How well do first-principles methods describe hexagonal elpasolite Cs2NaAlF6 (R-3m)?

### Volume
| source | value | notes |
|---|---|---|
| r²SCAN | 16.33 Å³/atom | calculated |
| r2SCAN+rVV10 | 15.94 Å³/atom | calculated |
| expt. | 16.46 Å³/atom | diffraction |
| expt. | 16.42 Å³/atom | diffraction |